Calculated properties

Crystal & Symmetry & expt. & Theory & Remark & Result \\
\hline
monoclinic Ca$_{3}$UO$_{6}$ (tricalcium uranate) & #14 & - & HSE06 & - & theoretical minimum direct band gap 4.19 eV; theoretical fundamental gap including spin–orbit effects 3.87 eV; ρ$_{calc}$ 5.35 g cm⁻³; formation energy with respect to competing phases 37 meV atom⁻¹ \\
tetragonal Cu$_{2}$FeSnTe$_{4}$ & #121 & - & HSE06 & - & theoretical minimum direct band gap 0.63 eV \\
monoclinic BiRuTe & #14 & - & HSE06 & - & theoretical minimum direct band gap 1.03 eV \\
orthorhombic Sr$_{2}$Ti$_{3}$O$_{8}$ & #65 & - & r2SCAN+U & - & theoretical minimum direct band gap 2.38 eV \\
monoclinic TlDyCl$_{4}$ & #15 & - & HSE06 & 4f levels left out & theoretical minimum direct band gap 5.63 eV; theoretical fundamental gap including spin–orbit effects 5.40 eV \\
triclinic Ca$_{2}$V$_{2}$O$_{7}$ (calcium pyrovanadate) & #2 & band gap 2.67 eV (powder, UV-visible absorption edge) & HSE06 & - & theoretical minimum direct band gap 4.59 eV \\
monoclinic Sr$_{3}$UO$_{6}$ (tristrontium uranate) & #14 & - & HSE06 & - & theoretical minimum direct band gap 4.17 eV \\
Sn5W8O22 & P63/m & - & HSE06 & - & theoretical minimum direct band gap 2.46 eV; ρ$_{calc}$ 8.26 g cm⁻³; formation energy with respect to competing phases -12 meV atom⁻¹ \\
rhombohedral SrSn$_{3}$S$_{4}$ & #160 & - & r2SCAN & - & theoretical minimum direct band gap 1.11 eV \\
Li5NbO5 & C2/m & - & HSE06 & - & theoretical minimum direct band gap 5.57 eV; ρ$_{calc}$ 3.20 g cm⁻³; formation energy with respect to competing phases 5 meV atom⁻¹ \\
tetragonal Al$_{2}$AsP & #115 & - & HSE06 & - & theoretical minimum direct band gap 2.12 eV; theoretical fundamental gap including spin–orbit effects 1.83 eV \\
monoclinic Mn$_{5}$O$_{8}$ & #12 & - & HSE06 & - & theoretical minimum direct band gap 2.26 eV \\
cubic Hg$_{2}$Nb$_{2}$O$_{7}$ & #227 & - & r2SCAN & - & theoretical minimum direct band gap 1.54 eV \\
BrF3 & Cmc21 & - & HSE06+D3 & - & theoretical minimum direct band gap 4.63 eV; theoretical fundamental gap including spin–orbit effects 4.27 eV; ρ$_{calc}$ 3.38 g cm⁻³; formation energy with respect to competing phases -35 meV atom⁻¹ \\
orthorhombic TlAgSe & #62 & - & HSE06 & - & theoretical minimum direct band gap 1.22 eV \\
monoclinic SbTeI (antimony telluroiodide) & #12 & - & HSE06 & - & theoretical minimum direct band gap 1.62 eV \\
cubic HfPtSn & #216 & - & r2SCAN+rVV10 & - & theoretical minimum direct band gap 2.18 eV \\
rhombohedral NiMn$_{2}$V$_{3}$(PO$_{4}$)$_{6}$ & #146 & - & r2SCAN+U & - & theoretical minimum direct band gap 1.21 eV \\
tetragonal InAlSb$_{2}$ & #122 & - & HSE06 & - & theoretical minimum direct band gap 1.26 eV; ρ$_{calc}$ 5.00 g cm⁻³; formation energy with respect to competing phases 2 meV atom⁻¹ \\
Y3Ga5O12 & Ia-3d & band gap 6.6 eV (garnet, 298 K), density 5.79 g/cm³ (garnet, single crystal, 298 K) & HSE06 & - & theoretical minimum direct band gap 5.36 eV; ρ$_{calc}$ 5.79 g cm⁻³; formation energy with respect to competing phases -49 meV atom⁻¹ \\
monoclinic Cr$_{4}$Ti$_{2}$O$_{9}$ & #9 & - & r2SCAN+U & - & theoretical minimum direct band gap 1.06 eV \\
monoclinic AgCdInS$_{3}$ & #8 & - & HSE06 & - & theoretical minimum direct band gap 1.26 eV \\
orthorhombic ZnGeN2 & Pna21 & band gap 3.4 eV (photoluminescence) & HSE06 & - & theoretical minimum direct band gap 3.27 eV \\
trigonal Ca$_{2}$VO$_{3}$ & #164 & - & HSE06 & - & theoretical minimum direct band gap 3.10 eV \\
Sc4In2O9 & P-3c1 & - & PBE0 & - & theoretical minimum direct band gap 6.20 eV; theoretical fundamental gap including spin–orbit effects 6.19 eV; ρ$_{calc}$ 5.11 g cm⁻³; formation energy with respect to competing phases 46 meV atom⁻¹ \\
defect chalcopyrite Hg$_{2}$SnSe$_{4}$ & - & density 7.13 g/cm³ (thiogallate (defect chalcopyrite), calculated from lattice parameters, X-ray) & HSE06 & - & theoretical minimum direct band gap 1.09 eV; ρ$_{calc}$ 6.78 g cm⁻³; formation energy with respect to competing phases -3 meV atom⁻¹ \\
orthorhombic LiRhSnO$_{4}$ & #74 & - & HSE06 & - & theoretical minimum direct band gap 3.43 eV; theoretical fundamental gap including spin–orbit effects 3.42 eV; ρ$_{calc}$ 5.99 g cm⁻³; formation energy with respect to competing phases -26 meV atom⁻¹ \\
orthorhombic BaGe$_{2}$O$_{5}$ (barium digermanate) & #64 & - & HSE06 & - & theoretical minimum direct band gap 3.98 eV; theoretical fundamental gap including spin–orbit effects 3.97 eV \\
triclinic Ag$_{2}$HgSnTeS$_{3}$ & #1 & - & HSE06 & - & theoretical minimum direct band gap 0.94 eV \\
orthorhombic AgCuVO$_{4}$ & #62 & - & r2SCAN & - & theoretical minimum direct band gap 1.13 eV \\
wolframite-type manganese molybdate & #13 & MnMoO4 (C2/m): density 4.05 g/cm³ & r2SCANh & - & theoretical minimum direct band gap 2.34 eV; theoretical fundamental gap including spin–orbit effects 2.24 eV; ρ$_{calc}$ 5.28 g cm⁻³; formation energy with respect to competing phases -89 meV atom⁻¹ \\
orthorhombic CaAlO(BO$_{3}$) & #37 & - & HSE06 & - & theoretical minimum direct band gap 6.59 eV \\